Simulation summary

- zircon-type lutetium orthovanadate [I41/amd, tetragonal], +2.4% (001) biaxial strain: hybrid DFT (HSE06) average volume per atom 13.3 Å³/atom [expt.: unstrained LuVO4 (I41/amd): volume 12.80 Å³/atom (298 K, diffraction)]
- hexagonal ordered Ti2In0.5Al0.5 [P-6m2, hexagonal]: MACE-MPA-0 (machine-learned potential) average volume per atom 17.6 Å³/atom
- monoclinic ordered Cu2Si0.5Ge0.5Te3 [Cm, monoclinic]: DFT (r2SCAN) average volume per atom 26.4 Å³/atom
- monoclinic ordered Cu2Al0.5Ga0.5S3 [Cm, monoclinic], +1.2% (001) biaxial strain: DFT (r2SCAN) average volume per atom 18.4 Å³/atom
- tetragonal Co4Ga6NiPt [I4/mmm, tetragonal], P = 5 GPa: HISS average volume per atom 11.6 Å³/atom
- InGa3PSb3 [P3m1], -1% uniaxial strain along [0001]: GAM average volume per atom 30.2 Å³/atom
- orthorhombic NbNi2V3 [Fmm2, orthorhombic]: DFT (r2SCAN) average volume per atom 13.4 Å³/atom
- tetragonal NiPdSn4 [P4/mmm, tetragonal]: DFT-LDA average volume per atom 20.7 Å³/atom
- Zr3S4Te2 [P-3m1], -1% biaxial strain in the (0001) plane: DFT-LDA average volume per atom 23.0 Å³/atom
- cubic Ni2Sn [Fd-3m, cubic]: DFT (PBEsol) average volume per atom 13.6 Å³/atom
- trigonal AlN3PSb3 [P3m1, trigonal]: r²SCAN+SOC average volume per atom 21.0 Å³/atom
- hexagonal IrMo2 [P-6m2, hexagonal]: PET-OMat-S (machine-learned potential) average volume per atom 15.4 Å³/atom